crystal & space group & system & method & computed direct gap E$_{g}$,dir [eV] & experimental value \\
\hline
Pb$_{6}$S$_{3}$SeTe$_{2}$(100) surface & C2/m & film thickness 19.8 Å & HSE06 hybrid DFT & 0.972 & - \\
CdHgSSe & R3m & (11-20) surface, 8.4 Å film & HSEsol & 1.892 & - \\
TiGeO$_{4}$(100) surface & Cmmm & film thickness 6.4 Å & RPBE & 2.651 & - \\
ZrSnS$_{4}$ & P2/m & - & HSE06 hybrid DFT & 1.502 & - \\
germanium-I(111) surface & - & 16.6 Å slab, dangling bonds saturated with H & DFT-LDA & 0.474 & - \\
AgO$_{4}$I(100) surface & I$\bar{4}$2m & film thickness 5.2 Å & PBE+D3 & 1.300 & - \\
1T-hafnium diselenide & - & two-dimensional structure, 3L & DFT-LDA & 1.344 & bulk HfSe2 (1T, P-3m1): smallest direct gap = 2.02 eV (reflectivity) \\
SiGe & Pmm2 & - & HSE06@PBE & 1.213 & - \\
antifluorite Mg2Ge & Fm-3m & - & rSCAN & 1.625 & smallest direct gap = 1.64 eV \\
Al2AsBi & P3m1 & - & HSE06 hybrid DFT & 0.213 & - \\
alpha-quartz silica(0001) surface & - & film thickness 12.9 Å & SCAN & 4.297 & bulk SiO2 (P42/mnm): optical gap = 8.75 eV (single crystal, 290 K, optical absorption threshold) \\
zinc-blende silicon carbide & - & - & rSCAN & 5.076 & smallest direct gap = 6.0 eV (cubic, 300 K) \\